Computed values

Crystal  Space group  System  Functional  Remark  Result  experiment
Ag3GeF7  R3m  -  GW (G0W0@HSE06)  -  calculated E_gap 3.98 eV  -
C11H7N  P2_1  at 1.5 GPa  r²SCAN+D3(BJ)  -  volume per atom 8.9 A^3/atom  C11H7N (P21) at ambient pressure: volume 10.20 Å³/atom (100 K, diffraction)
PbCd2ZnSe4  Cm  -  SCAN+rVV10  -  harmonic average of the effective mass of holes over crystal directions 0.465 m_0  -
RuCa2LiO6  I4/m  -  GGA-PBEsol  without LO-TO splitting  highest phonon wavenumber at q = 0 (without LO–TO splitting) 737 cm-1  -
Ge7Si6C3  R3m  at 6 GPa  GFN1-xTB (tight binding)  -  electronic DOS in a window of about ±0.4 eV centered on the Fermi energy 0.124 states/eV per atom  -
Cu2BeI4  I-42m  -  MACE-MPA-0+D3(BJ) (machine-learned potential)  -  volume per atom 28.2 A^3/atom  -
Ga3N2P  Cmc2_1  -  SCAN+rVV10  -  harmonic average of the effective mass of holes over crystal directions 0.390 m_0  -
NiMnGe  P6_3/mmc  -  GGA-PBEsol  -  formation energy -0.26 eV per atom  -
Zn2Co2La  I4/mmm  on the lattice of LaPt2Zn2  HSE  -  transverse wave speed c_T in a polycrystalline solid 1.810 km s⁻¹; elastic Debye temperature θ_D 223.8 K  -
γ-CuTi-type AgTi  -  +1.6% uniaxial strain along [110]  r²SCAN  -  volume per atom 17.2 A^3/atom  unstrained AgTi (P4/mmm): volume 17.17 Å³/atom (diffraction)
NbTiAs  P4/nmm  on the lattice of TiNbSb  SCAN+rVV10  -  electronic DOS in a window of about ±0.2 eV centered on the Fermi energy 0.654 states/eV per atom  -
TlSrO6I  P312  -  HSE  -  B_0 85 GPa  -